{"compound": "gallium phosphide (GaP)", "space_group": "R-3m", "system": "neutral V_P, under +0.75% of biaxial strain in the (0001) plane, 28-atom cell", "method": "PBEsol", "mean outward NN displacement Δr around the defect [Å]": -0.230, "maximum host-atom displacement [Å]": 0.460}
{"compound": "magnesium cadmium zinc oxide (Mg₂CdZn₂O₅)", "space_group": "R3m", "system": "neutral V_O (site 2 of 5), 30-atom cell", "method": "HSE06@PBE", "computed largest energy gap near the Fermi level [eV]": 0.920, "computed electronic gap between occupied and empty levels [eV]": 0.920}
{"compound": "(1 1 0)-oriented CHfNNb surface", "space_group": "P4/mmm", "system": "4.5 Å film", "method": "PBE", "⟨dNN⟩ [Å]": 2.157, "slab thickness between the outermost nuclei [Å]": 2.461, "minimum nearest-neighbour distance [Å]": 2.117}
{"compound": "cadmium zinc selenide (Cd₃ZnSe₄)", "space_group": "P3m1", "system": "(11-20)-oriented surface, 8.4 Å film", "method": "PET-MAD-S 1.6 (machine-learned potential)", "surface energy γ [J m⁻²]": 0.30}
{"compound": "Ag", "space_group": "Fm-3m", "method": "r²SCAN+D4", "volume [A^3/atom]": 17.1, "experiment": "volume = 17.06 Å³/atom (diffraction)"}
{"compound": "rock-salt HfN", "system": "neutral Nᵢ, 32-atom cell", "method": "PBE", "maximum host-atom displacement [Å]": 0.327}
{"compound": "tungsten phosphide (WP)", "space_group": "P-6m2", "system": "(11-20)-oriented surface, 6.4 Å film", "method": "PBEsol", "mean density of states in a window of roughly ±0.2 eV centred on EF [states/eV per atom]": 0.592}
{"compound": "(1 1 0)-oriented LaOS surface", "space_group": "Cmce", "system": "8.2 Å film", "method": "HSE06@PBE", "EA [eV]": 1.37}
{"compound": "indium aluminum gallium nitride (InAlGaN₃)", "space_group": "Pmm2", "system": "neutral V_In (site 2 of 2), 24-atom cell, from the pure elements", "method": "MACE-MPA-0 (machine-learned potential)", "defect formation enthalpy ΔHf [eV]": 5.85}
{"compound": "AlCu", "space_group": "P-6m2", "system": "Li substituting for Cu, 1 in 18", "method": "r²SCAN", "substitution energy E_sub [eV]": -0.07}
{"compound": "sodium aluminum phosphide (Na₃AlP₂)", "space_group": "Ibam", "method": "HSE06+D3(BJ)", "computed lowest direct bandgap [eV]": 2.361}
{"compound": "chalcopyrite CuInSe2", "space_group": "I-42d", "system": "(110) surface, 4.1 Å film", "method": "LDA", "computed lowest direct bandgap [eV]": 1.275, "experiment": "bulk CuInSe2 (chalcopyrite, I-42d): band gap = 1.02 eV (300 K)"}
{"compound": "ruthenium tungsten oxide (RuWO₅)", "space_group": "Pmma", "system": "Ta_W, 1 in 4", "method": "r²SCAN", "remark": "doubtful", "substitution energy E_sub [eV]": -2.51}
{"compound": "beta-NOTa", "system": "As_O, 1 in 8", "method": "PW91", "computed largest energy gap near the Fermi level [eV]": 1.123, "computed electronic gap between occupied and empty levels [eV]": 0.000, "experiment": "undoped NOTa (P21/c): band gap = 2.4 eV (powder, diffuse reflectance)"}
{"compound": "AsBeGeP", "space_group": "Pm", "method": "AM05", "mean density of states in a window of roughly ±0.4 eV centred on EF [states/eV per atom]": 0.060}
{"compound": "vanadium chromium tantalum carbide (V₂CrTa₃C₆)", "space_group": "P-6", "method": "LDA (VWN)", "mean density of states in a window of roughly ±0.4 eV centred on EF [states/eV per atom]": 0.537}
{"compound": "scandium indium oxide (ScInO₃)", "space_group": "R-3", "method": "r²SCAN", "a-axis lattice constant [Å]": 5.476, "cell length c [Å]": 15.19}
{"compound": "aluminum nitride (AlN)", "space_group": "I4/mmm", "system": "neutral Nᵢ, under -2% of biaxial strain in the (001) plane, 32-atom cell", "method": "PBE", "maximum host-atom displacement [Å]": 0.641}
{"compound": "(0 1 0)-oriented intermetallic Fe₂Co surface", "space_group": "Fmmm", "system": "4.0 Å film", "method": "PBE", "remark": "doubtful: it includes the strain energy of another functional's geometry", "surface energy γ [J m⁻²]": 2.39}
{"compound": "intermetallic CoAgSn₂", "space_group": "Pmn2₁", "method": "PBE", "volume [A^3/atom]": 20.1}
{"compound": "cadmium mercury telluride (CdHgTe₂)", "space_group": "P-4m2", "system": "Bi_Cd, 1 in 8", "method": "PBEsol", "computed largest energy gap near the Fermi level [eV]": 0.300, "computed electronic gap between occupied and empty levels [eV]": 0.000}
{"compound": "Al₂As₂GaP", "space_group": "P3m1", "method": "HSE06", "computed largest energy gap near the Fermi level [eV]": 1.978, "computed electronic gap between occupied and empty levels [eV]": 1.978}
{"compound": "hafnium gallium antimonide (Hf₂GaSb₃)", "space_group": "P-4m2", "system": "Ge_Ga, 1 in 4", "method": "PBEsol", "mean density of states in a window of roughly ±0.4 eV centred on EF [states/eV per atom]": 0.356}
{"compound": "MoNi", "system": "(110) film, about 11 Å thick ({100} on the underlying cubic axes)", "method": "PBEsol", "a-axis lattice constant [Å]": 3.686, "b [Å]": 3.749, "⟨dNN⟩ [Å]": 2.525, "out-of-plane distance between the outermost atoms [Å]": 9.136}
{"compound": "(0 0 1)-oriented intermetallic TiMoAl₄ surface", "space_group": "C2/m", "system": "12.1 Å film", "method": "r²SCAN", "computed energy band gap [eV]": 0.00}
{"compound": "Ge₂Te₅Y₂", "space_group": "P-3m1", "system": "neutral Yᵢ, 36-atom cell", "method": "WC", "remark": "doubtful", "total magnetic moment per cell [Bohr magnetons]": 0.000, "maximum site-projected spin moment [Bohr magnetons]": 0.000}
{"compound": "2H-MoSe₂", "method": "HSE06", "computed largest energy gap near the Fermi level [eV]": 1.364, "computed electronic gap between occupied and empty levels [eV]": 1.364, "experiment": "band gap = 1.09 eV"}
{"compound": "hafnium zirconium silicide (HfZrSi₂)", "space_group": "Pmc2₁", "system": "W_Hf, 25% W", "method": "PBE", "mean density of states in a window of roughly ±0.4 eV centred on EF [states/eV per atom]": 0.378}
{"compound": "Ge₂HfSi₂Ti", "space_group": "F222", "system": "Ta_Ti, 1 in 6", "method": "PBE", "mean density of states in a window of roughly ±0.4 eV centred on EF [states/eV per atom]": 0.333}
{"compound": "HK₃Te", "space_group": "Pm-3m", "method": "PBEsol", "a-axis lattice constant [Å]": 5.264, "mass density [g/cm³]": 2.800, "⟨dNN⟩ [Å]": 2.850, "average distance from K to its 2 nearest neighbors [Å]": 2.632, "experiment": "a = 5.359 Å (powder X-ray diffraction)"}
{"compound": "Na3Li3ZnGa2", "space_group": "Cm", "method": "PET-OMat-S (machine-learned potential)", "remark": "doubtful", "compression modulus [GPa]": 19}
{"compound": "(1 1 0)-oriented GeSb₂Sn surface", "space_group": "I-42d", "system": "8.6 Å film", "method": "r²SCAN", "mean density of states in a window of roughly ±0.2 eV centred on EF [states/eV per atom]": 0.420}